Calculated properties

| formula | space group | system | method | volume [Å³ per atom] | lab value |
|---|---|---|---|---|---|
| LaBi6Se9Br3 | P-6 | no spin | r2SCAN+rVV10 | 28.5 | - |
| LiNbN2 | Cm | - | r2SCAN+rVV10 | 10.3 | - |
| half-Heusler LiBeAs | - | - | r²SCAN | 14.3 | LiBeAs (P4/nmm): volume 14.57 Å³/atom (diffraction) |
| 10H-zinc sulphide | - | - | r²SCAN | 19.6 | volume 19.76 Å³/atom (10-layer polytype, diffraction) |
| Mn2IrGe | I4/mmm | - | r²SCAN | 14.2 | - |
| CsRh2Te2 | I4/mmm, #139 | - | GGA-PBE | 28.3 | - |
| CaFeOSe | Cmc2_1, #36 | - | r²SCAN | 18.8 | - |
| V2SiB2 | P-6m2, #187 | - | r²SCAN | 10.1 | - |
| Nb2CCl2 | R-3m | - | r2SCAN+D3 | 16.7 | - |
| Fe5Al3O12 | P1 | - | GGA-PBE | 9.7 | - |
| RbCd2P3 | Imm2, #44 | - | r²SCAN | 25.0 | - |
| RhAl2 | Fm-3m, #225 | - | GGA-PBE | 16.9 | - |
| W2O4NCl | Pm, #6 | - | r2SCAN+D4 | 15.7 | - |
| Mg4V5O9 | C2/m, #12 | - | r2SCAN+U | 9.8 | - |
| Li6B5 | P-6m2, #187 | - | GGA-PBE | 9.9 | - |
| ErV2B6 | P6/mmm, #191 | - | GGA-PBE | 8.9 | - |